First-principles data

When HfNi₂Sb in P6₃/mmc, no. 194 is calculated with a learned potential, Reuss's bound at 300 K, on a structure that the potential relaxed and DFT didn't, the bulk modulus in the Reuss approximation at 300 K computed with a machine-learned force field is 154.4 GPa. We ran a learned potential, Reuss's bound at 300 K, on a structure that the potential relaxed and DFT didn't on BiScO4 in Cmmm and found that its bulk modulus in the Reuss approximation at 300 K computed with a machine-learned force field is 170.0 GPa. When La4BiTe3 in I4/mmm is calculated with a learned potential, Reuss's bound at 300 K, on a structure that the potential relaxed and DFT didn't, the bulk modulus in the Reuss approximation at 300 K computed with a machine-learned force field is 58.9 GPa. We ran a learned potential, Reuss's bound at 300 K, on a structure that the potential relaxed and DFT didn't on orthorhombic MgSiN2 in Pna21 and found that its bulk modulus in the Reuss approximation at 300 K computed with a machine-learned force field is 182.4 GPa. In experiments on it, the bulk modulus is 184 GPa (powder).